Calculated properties

Ba3Sn2As4 (P21/c), +2.4% uniaxial strain along [001] / DFT-LDA / first-shell Sn bond distance (max.): 2.795 Å / average strain perpendicular to the loading direction: -0.721 %
GaInN2 (P4/mmm), on the lattice of GaScN2 / LAK / computed electronic band gap: 0.00 eV [experimental value: In0.5Ga0.5N (alloy, wurtzite, P63mc): band gap 1.75 eV (film, 295 K, optical absorption)]
MoSeTe, free-standing 2D crystal / HSE (remark: doubtful) / CBM depth below vacuum: 4.14 eV
BiNbO4 (bismuth niobate) (Cmmm) / GGA-PBE (remark: doubtful: it includes the strain energy of another functional's geometry) / E_f: -1.98 eV/atom
CdMnSSe (Cm) / optB88-vdW / V/N: 25.7 Å3/atom
AuNiO2 (P63/mmc), -3% uniaxial strain along [1-100] / GGA-PBEsol / electronic DOS in a window of about ±0.2 eV centered on the Fermi energy: 0.537 states/eV per atom / DOS spin polarization near EF: 55.26 % / highest spin moment of any atom: 0.599 μB / strain energy per atom: 4.509 meV per atom / longitudinal stress in uniaxial tension (+) or compression (−): -4.351 GPa
Sc3InN4 (P21/m), +1.5% uniaxial strain along [100] / GGA-PBE / harmonic mean of the directional hole effective masses: 0.707 m_0 / strain energy per atom: 2.491 meV per atom / longitudinal stress in uniaxial tension (+) or compression (−): 4.499 GPa
WReS4 (P-6m2) / DFT-LDA (remark: doubtful: the run may have ended in a false, metastable or unconverged electronic or spin state) / electronic DOS in a window of about ±0.2 eV centered on the Fermi energy: 0.596 states/eV per atom / DOS spin polarization near EF: 3.92 % / highest spin moment of any atom: 0.172 μB